Simulation summary

[LC-ωPBE] triclinic Ba2LaO6Ru (No. 2), Sc_Ba, 1 out of 6 (remark: not the ground state; doubtful): computed widest gap near the Fermi level = 6.364 eV
[LDA] tetragonal Cu2F8Mg (No. 97), Au_Cu, 1 out of 8: computed widest gap near the Fermi level = 0.704 eV, computed gap between filled and empty levels = 0.704 eV
[LC-ωPBE] tetragonal HgK2Se4Sn (No. 121), Au_Hg, 1 out of 4: computed widest gap near the Fermi level = 3.375 eV, computed gap between filled and empty levels = 0.000 eV, net spin moment of the cell = 1 μB, largest spin moment on one atom = 0.215 μB [experiment: undoped HgK2Se4Sn (tetragonal): band gap = 2.01 eV]
[optB88-vdW] trigonal PtS8Se2Sn4 (No. 156): computed widest gap near the Fermi level = 0.241 eV, computed gap between filled and empty levels = 0.241 eV
[HSE06] wolframite-type MgO4W (No. 13), Ir_W, 1 out of 8: computed widest gap near the Fermi level = 2.371 eV, computed gap between filled and empty levels = 2.371 eV, net spin moment of the cell = 3 μB [experiment: MgO4W (P2/c): optical gap = 4.17 eV (at an unstated temperature, by ultraviolet–visible spectroscopy, on a sample made by solid-state reaction)]
[r2SCAN] In5Ga2P6As (R3m), Zn substituting for Ga (next to 4 P), 1 in 6: computed widest gap near the Fermi level = 0.536 eV, computed gap between filled and empty levels = 0.000 eV
[r2SCAN] monoclinic O9Sc2Y4 (No. 12): computed widest gap near the Fermi level = 4.445 eV, computed gap between filled and empty levels = 4.445 eV
[HSE06] monoclinic Ge2HfO8Si (No. 6): computed widest gap near the Fermi level = 3.643 eV, computed gap between filled and empty levels = 3.643 eV
[HSE06] CsLiCu2Br4 (I222), neutral Cu vacancy, 32-atom cell: computed widest gap near the Fermi level = 3.096 eV, computed gap between filled and empty levels = 0.717 eV, largest spin moment on one atom = 0.616 μB
[rev-vdW-DF2] cubic IrSiTa (No. 216): computed widest gap near the Fermi level = 0.791 eV, computed gap between filled and empty levels = 0.791 eV
[HSE06] Hf3Se8Ti, Va_Se[0] (site 4 of 4) in a sheet, 36-atom host supercell: computed widest gap near the Fermi level = 1.341 eV, computed gap between filled and empty levels = 0.000 eV
[r²SCANh] beta-cristobalite O2Si (No. 122): computed widest gap near the Fermi level = 7.342 eV, computed gap between filled and empty levels = 7.342 eV [experiment: O2Si (phase not stated): band gap = 9.0 eV (300 K)]